Computed values

When tetragonal ScHfCu2 in P4/mmm is calculated with DFT (PBEsol), the lattice constant a is 3.195 Å, the lattice constant c is 6.459 Å, the density is 8.827 g/cm³, the mean distance to the nearest neighbour is 2.760 Å, the shortest distance from Cu to its first shell of neighbours is 2.742 Å and the longest distance from Cu to its first shell of neighbours is 3.351 Å.
We ran HSE06@PBE on trigonal MoSSe in P3m1 and found that its theoretical smallest direct gap is 1.725 eV.
We ran DFT-LDA on CsCl-type RbBr in Pm-3m and found that its formation energy is -1.99 eV/atom. Experiment gives RbBr (cubic, Fm-3m) a formation enthalpy of -394.6 kJ/mol (298 K).
We ran PBE+D3(BJ) on hexagonal WSTe in P-6m2 (remark: doubtful: the gap is so narrow that the bands may be crossed or inverted) and found that its theoretical smallest direct gap is 0.218 eV.
We ran PET-OMAD-S (machine-learned potential) on trigonal Zr2Si3C3Sn2 in P3m1 (at a pressure of 6 GPa) and found that its volume is 15.4 Å³/atom.
When tetragonal RhCoAl2 in P4/mmm is calculated with PET-OMat-S (machine-learned potential), the formation energy is -0.81 eV/atom.
When tetragonal Ba2RuTaO6 in P4/mmm is calculated with DFT-LDA, the volume is 12.8 Å³/atom.
We ran MACE-MPA-0 (machine-learned potential) on rhombohedral YSc2In2N5 in R-3m and found that its elastic constant C44 is 82.27 GPa.
When anatase TiO2 in I4_1/amd (initial structure: C2/c) is calculated with DFT (PBEsol), the lowest optical phonon at the zone centre (negative if imaginary) is 140.1 cm⁻¹, the mean electronic relative permittivity is 6.716, the long-wavelength refractive index (mean over directions) is 2.591 and the birefringence (extraordinary less ordinary index) is -0.113. Experimentally, it has an electronic permittivity of 6.25 (anatase, single crystal, from square of refractive index), a refractive index of 2.5 (anatase, rounded value) and a size of the birefringence of 0.073 (anatase, at 589 nm, uniaxial negative).
When Sr2SiCO6 in R32 (+1% biaxial strain in the (0001) plane) is calculated with DFT (PBE), the lattice constant a is 5.530 Å, the lattice constant c is 18.00 Å, the density is 3.253 g/cm³, the mean distance to the nearest neighbour is 1.656 Å, the shortest distance from Sr to its first shell of neighbours is 2.509 Å and the longest distance from Sr to its first shell of neighbours is 2.616 Å.
We ran SevenNet-l3i5 (machine-learned potential) on cubic AuGa3 in Pm-3n (at a pressure of 5 GPa) and found that its volume is 17.6 Å³/atom.
We ran DFT (PBE) on orthorhombic CdZn3O4 in Amm2 (remark: without LO-TO splitting) and found that its highest zone-center phonon frequency is 514 cm-1.
When trigonal WReS3Se in P3m1 is calculated with r2SCAN+rVV10, the formation energy is -0.61 eV/atom.
When tetragonal TiSiS4 in P-4m2 is calculated with r2SCAN+rVV10, the volume is 22.1 Å³/atom.
When orthorhombic LaAlO3 in Imma (+2.25% shear, axes [100] and [010]) is calculated with DFT (PBEsol) (remark: without LO-TO splitting), the highest zone-center phonon frequency is 753 cm-1.
We ran DFT (PBEsol) on C15 MgZn2 and found that its density of states within about 0.2 eV of the Fermi level is 0.235 states/eV per atom and its melting point is 829.5 K. As measured, MgZn2 (P63/mmc) has a melting point of 860 K (roughly).
When stishovite (SiO2) (+1.5% uniaxial deformation along [100]) is calculated with DFT (PBEsol), the lowest optical phonon at the zone centre (negative if imaginary) is 221.6 cm⁻¹ and the mean electronic relative permittivity is 3.472. Experimentally, unstrained SiO2 (amorphous) has an electronic permittivity of 2.13.
When hexagonal Rb3MgMn2F9 in P6_3/mmc is calculated with PBE+U, the net magnetic moment is 0.00 μB/atom.
We ran DFT (PBEsol) on rock-salt TaC in Fm-3m and found that its density of states within about 0.2 eV of the Fermi level is 0.311 states/eV per atom, its mean Fermi velocity is 9.656 10⁵ m/s, its shear modulus (Hill average) is 232.3 GPa, its Young's modulus (Hill average) is 569.3 GPa, its elastic constant C11 is 783.2 GPa and its elastic constant C12 is 127.2 GPa. Measurements on it find a shear modulus of 221 GPa, a Young's modulus of 560 GPa, a C11 of 595 GPa (B1, single crystal, ultrasonics) and a C12 of 150 GPa (B1, single crystal, neutron data).
When Cu3TaAs2I2 in Cc is calculated with DFT (PBEsol), the volume is 23.8 Å³/atom.
When MgCo3O4 in P2/m (-2.4% uniaxial strain along [010]) is calculated with PET-OMat-S (machine-learned potential) (remark: doubtful), the energy relative to the unstrained cell is 3.945 meV/atom and the uniaxial stress, positive in tension is -5.457 GPa.
When monoclinic W3Ta5 in P2/m (in the W3Mo5 lattice) is calculated with r2SCAN meta-GGA, the mean distance to the nearest neighbour is 2.690 Å and the mean distance from the Ta site to its 8 nearest neighbours is 2.750 Å.
We ran PET-OMat-S (machine-learned potential) on monoclinic Ge3Sn2SiN8 in Pm (+2% uniaxial deformation along [100]) and found that its volume is 13.8 Å³/atom.
We ran DFT (PBEsol) on tetragonal Mg2Co3Fe3C2 in P-4m2 and found that its net magnetic moment is 0.51 μB/atom.